Simulation summary

When zinc-blende CdSe in F-43m is calculated with MACE-MPA-0 (machine-learned potential), the cell volume per atom is 30 Å^3/atom. Measurements on CdSe (P63mc) find a volume of 28.05 Å³/atom (diffraction).